| compound | symmetry | method | remark | result | experiment |
|---|---|---|---|---|---|
| K2GeSe3 | P21/c | HSE06 | - | calculated smallest valence-to-conduction band separation at the same k-point 2.67 eV | - |
| SiC | No. 36 | r2SCAN | - | calculated smallest valence-to-conduction band separation at the same k-point 3.01 eV | SiC (cubic, F-43m): smallest direct gap = 6.0 eV (300 K) |
| SrSi4O9 | P-6c2 | HSE06 | - | calculated smallest valence-to-conduction band separation at the same k-point 6.57 eV | - |
| K2Lu2HfO6 | C2/m | HSE06 | - | calculated smallest valence-to-conduction band separation at the same k-point 5.79 eV | - |
| TiO2 | I4/mmm | HSE06 | - | calculated smallest valence-to-conduction band separation at the same k-point 3.92 eV; mass per unit volume 3.76 g/cm3; signed distance to the hull of all other phases (positive above) 49 meV atom⁻¹ | TiO2 (anatase, I41/amd): smallest direct gap = 3.5 eV; TiO2 (phase not stated): density = 4.24 g/cm³ (given as specific gravity) |
| Hg2P2Se6 | No. 15 | HSE06 | - | calculated smallest valence-to-conduction band separation at the same k-point 2.05 eV | - |
| NaSrSiTe | No. 81 | HSE06 | - | calculated smallest valence-to-conduction band separation at the same k-point 1.07 eV; calculated SOC-corrected band gap 0.80 eV | - |
| NaPbBi7Si6O24 | P3 | HSE06 | - | calculated smallest valence-to-conduction band separation at the same k-point 4.22 eV | - |
| Ca9Sc2O12 | No. 12 | HSE06 | - | calculated smallest valence-to-conduction band separation at the same k-point 5.33 eV; mass per unit volume 3.38 g/cm3; signed distance to the hull of all other phases (positive above) 35 meV atom⁻¹ | - |
| SrPtO3 | No. 62 | HSE06 | - | calculated smallest valence-to-conduction band separation at the same k-point 3.75 eV | - |
| (CO2)(SO2F2) | No. 101 | HSE06 | - | calculated smallest valence-to-conduction band separation at the same k-point 8.17 eV | - |
| LaTiO2N | No. 24 | HSE06 | - | calculated smallest valence-to-conduction band separation at the same k-point 2.32 eV; calculated SOC-corrected band gap 2.28 eV | - |
| TeO2 | No. 19 | HSE06 | - | calculated smallest valence-to-conduction band separation at the same k-point 4.41 eV | TeO2 (alpha-TeO2 (paratellurite), P41212): smallest direct gap = 3.79 eV (powder, diffuse reflectance spectroscopy) |
| Ba4SbTe2Br | No. 139 | HSE06 | - | calculated smallest valence-to-conduction band separation at the same k-point 1.17 eV; calculated SOC-corrected band gap 1.01 eV | - |
| Be2AsBr | No. 122 | HSE06 | - | calculated smallest valence-to-conduction band separation at the same k-point 3.14 eV | - |
| Li2Mg2SiTeS4 | No. 44 | HSE06 | - | calculated smallest valence-to-conduction band separation at the same k-point 2.95 eV; calculated SOC-corrected band gap 2.72 eV | - |
| PbSi2O6 | No. 162 | PBE0 | - | calculated smallest valence-to-conduction band separation at the same k-point 3.79 eV; calculated SOC-corrected band gap 3.63 eV; mass per unit volume 6.91 g/cm3; signed distance to the hull of all other phases (positive above) 98 meV atom⁻¹ | - |
| MoBS3 | P-3m1 | HSE06 | - | calculated smallest valence-to-conduction band separation at the same k-point 2.33 eV; calculated SOC-corrected band gap 1.64 eV | - |
| ThB2O5 | No. 30 | HSE06 | - | calculated smallest valence-to-conduction band separation at the same k-point 6.10 eV; mass per unit volume 7.75 g/cm3 | ThB2O5 (monoclinic, C2/m): density = 5.502 g/cm³ (calculated from lattice constants, X-ray) |
| ordered In0.75Al0.25As | No. 38 | HSE06 | - | calculated smallest valence-to-conduction band separation at the same k-point 0.84 eV; calculated SOC-corrected band gap 0.74 eV; mass per unit volume 5.16 g/cm3; signed distance to the hull of all other phases (positive above) 17 meV atom⁻¹ | - |
| Tl2S | P31m | r2SCAN | - | calculated smallest valence-to-conduction band separation at the same k-point 1.42 eV; calculated SOC-corrected band gap 0.99 eV | Tl2S (R-3): band gap = 1.0 eV (approximate) |
| Sr2YNbO6 | No. 14 | HSE06 | - | calculated smallest valence-to-conduction band separation at the same k-point 4.92 eV | band gap = 3.9 eV (powder, diffuse reflectance) |
| tetragonal ZnP2 | - | HSE06 | - | calculated smallest valence-to-conduction band separation at the same k-point 2.26 eV | smallest direct gap = 2.46 eV (at an unstated temperature) |
| OsAsP | No. 31 | HSE06 | - | calculated smallest valence-to-conduction band separation at the same k-point 1.74 eV; calculated SOC-corrected band gap 1.28 eV | - |
| CsNdTe2 | No. 227 | HSE06 | 4f levels left out | calculated smallest valence-to-conduction band separation at the same k-point 1.66 eV; calculated SOC-corrected band gap 1.41 eV | - |
| InRe3N6 | No. 182 | HSE06 | - | calculated smallest valence-to-conduction band separation at the same k-point 1.12 eV; calculated SOC-corrected band gap 1.08 eV | - |
| Ag2TiTeO6 | R3 | HSE06 | - | calculated smallest valence-to-conduction band separation at the same k-point 2.48 eV | - |
| CuZnScO3 | No. 160 | r2SCAN | - | calculated smallest valence-to-conduction band separation at the same k-point 2.32 eV | - |
| Li7Ba6Cu3MgGe4Si2S24 | No. 3 | HSE06 | - | calculated smallest valence-to-conduction band separation at the same k-point 2.51 eV | - |
| ordered Cd0.75Zn0.25Te | No. 186 | r2SCAN+rVV10 | - | calculated smallest valence-to-conduction band separation at the same k-point 1.33 eV | - |
| CsY2AsTe2 | No. 164 | HSE06 | - | calculated smallest valence-to-conduction band separation at the same k-point 2.01 eV; calculated SOC-corrected band gap 0.58 eV | - |
| ordered In0.5Al0.5N | No. 1 | HSE06 | - | calculated smallest valence-to-conduction band separation at the same k-point 2.32 eV; calculated SOC-corrected band gap 2.32 eV | In0.5Al0.5N (alloy, wurtzite, P63mc): optical gap = 2.56 eV (film, sputtered on sapphire, degenerate n-type 10^20-10^21 cm-3, Burstein-Moss shifted) |